## Cs1 I1 O6 Pb1 (No. 149)
DFT-r2SCAN results
remark: without LO-TO splitting
highest-frequency Γ mode without LO–TO splitting: 670 1/cm

## Cs2 O1 (No. 225), constrained to the Rb₂O lattice
mBJ results
theoretical VBM–CBM gap: 3.1 eV
lab value: unstrained Cs2 O1 (R-3m): band gap = 2.0 eV

## C1 Ge3 Si2 (No. 44)
DFT (LDA) results
remark: without LO-TO splitting
highest-frequency Γ mode without LO–TO splitting: 656 1/cm

## Ge1 O8 Si3 (No. 1)
DFT-PBEsol results
ε(0): 4

## ZrCo2P2 (P-3m1), +1% uniaxial strain along [11-20]
MACE-MPA-0 (machine-learned potential) results
elastic strain energy: 0.672 meV/atom
uniaxial stress σ (positive in tension): 1.537 GPa

## Cu7 Ti1 (No. 225), constrained to the TiIr₇ lattice
PBEsol+SOC results
density of states within about 0.2 eV of the Fermi energy: 0.814 states/eV per atom
maximum on-site orbital magnetic moment (absolute value): 0.010 μ_B

## Bi1 F6 Tl1 (No. 148)
DFT-r2SCAN results
remark: doubtful: it relaxed to a cell whose proportions differ from the given one's by over 8%
mean atomic volume: 17 A^3/atom

## Li2GeI4 (C2/m)
DFT-r2SCAN results
remark: without LO-TO splitting
highest-frequency Γ mode without LO–TO splitting: 252 1/cm

## GdVO4 (P4/nbm), -3% uniaxial strain along [110], other dimensions held
DFT-HSE06 results
maximum atom-resolved spin moment: 6.949 μ_B
elastic strain energy: 7.433 meV/atom
uniaxial stress σ (positive in tension): -6.758 GPa

## Al1 B2 Ga1 In2 P6 (No. 1)
DFT-PBEsol results
mean atomic volume: 18 A^3/atom

## As1 Ge1 Ru2 Sr1 (No. 107)
GAM results
density of states within about 0.4 eV of the Fermi energy: 0.496 states/eV per atom

## Mg1 Pd2 Pt1 (No. 123), under biaxial strain of -2% in the (001) plane
DFT (LDA) results
density of states within about 0.2 eV of the Fermi energy: 0.955 states/eV per atom
Fermi velocity averaged over the Fermi surface: 3.956 10⁵ m/s
average in-plane normal stress (+ tensile, − compressive): -3.741 GPa

## Cd1 O8 Sn3 Zn1 (No. 8), ε_[010] = +1.5%, uniaxial
DFT-r2SCAN results
distance from Sn to its farthest first-shell neighbor: 2.124 angstrom
average transverse strain: -0.411 %

## Nb6Cr (C2/m), +1% uniaxial strain along [100]
DFT-PBEsol results
mean atomic volume: 17 A^3/atom

## Br1 F2 K3 (No. 71), ε_[100] = +1.5%, uniaxial
DFT-r2SCAN results
lowest zone-center optical phonon frequency (negative if imaginary): 50.30 1/cm
average electronic part of the relative permittivity: 2.141
directionally averaged long-wavelength refractive index: 1.463

## Al1 In1 Zr8 (No. 83)
DFT-PBEsol results
mean atomic volume: 21 A^3/atom

## Al2 In2 P1 Sb3 (No. 160), under biaxial strain of -3% in the (0001) plane, other dimensions fixed
LAK results
theoretical VBM–CBM gap: 0.0 eV

## As1 Na1 Te2 (No. 166)
DFT-PBEsol results
bulk elastic modulus: 36 GPa

## Al8 As3 P4 Sb1 (No. 156), ε_[11-20] = -1.5%, uniaxial
HLE17 results
theoretical smallest valence-to-conduction band gap at the same k-point: 1.104 eV

## Ba1 Fe2 S6 Sr1 (No. 225)
DFT-PBEsol results
remark: without LO-TO splitting
highest-frequency Γ mode without LO–TO splitting: 349 1/cm

## Rh2Al2Sn (P-3m1), on the lattice of Rh2In2Sn
DFT-PBEsol results
remark: without LO-TO splitting
highest-frequency Γ mode without LO–TO splitting: 233 1/cm

## LaV2Si2C (P4/mmm), on the lattice of LaMo2Si2C
DFT-PBEsol results
basal-plane ρe-ph at 300 K: 42.82 μΩ cm
phonon-limited resistivity along the c axis at 300 K: 58.55 μΩ cm
e-ph coupling constant: 0.274
electron mean free path at 300 K: 4.975 nm

## Al3 N4 Sc1 (No. 156)
DD-r2SCANH results
theoretical smallest valence-to-conduction band gap at the same k-point: 4.787 eV

## As2 Au3 Cs1 Rb2 (No. 166)
DFT-r2SCAN results
ε(0): 12

## alpha-SnS, ε_[010] = -1.5%, uniaxial
DFT-HSE06 results
theoretical smallest valence-to-conduction band gap at the same k-point: 1.678 eV
elastic strain energy: 0.842 meV/atom
uniaxial stress σ (positive in tension): -0.711 GPa
lab value: unstrained SnS (alpha-SnS, orthorhombic Pnma): smallest direct gap = 1.3 eV (single crystal, 300 K, spectroscopic ellipsometry)

## As2 B3 Sb1 (No. 44)
DFT-PBEsol results
lowest zone-center optical phonon frequency (negative if imaginary): 139.2 1/cm

## Nb1 Ru3 (No. 166)
r2SCAN+rVV10 results
density of states within about 0.4 eV of the Fermi energy: 1.058 states/eV per atom

## As2 K3 Mg1 Rb1 (No. 160)
DFT-r2SCAN results
remark: doubtful
average electronic part of the relative permittivity: 4.977
directionally averaged long-wavelength refractive index: 2.231

## chalcopyrite CuGaSe₂
DFT-PBEsol results
bulk elastic modulus: 71 GPa
lab value: bulk modulus = 71 GPa (chalcopyrite)

## Ni3 W4 (No. 191), constrained to the Ta₄Ni₃ lattice
HSEsol+SOC results
theoretical VBM–CBM gap: 0.0 eV

## Ta2 V5 (No. 139)
PET-OMAD-S (machine-learned potential) results
mean atomic volume: 14 A^3/atom

## D022 VPd₃ (No. 139)
DFT-HSE06 results
theoretical VBM–CBM gap: 0.0 eV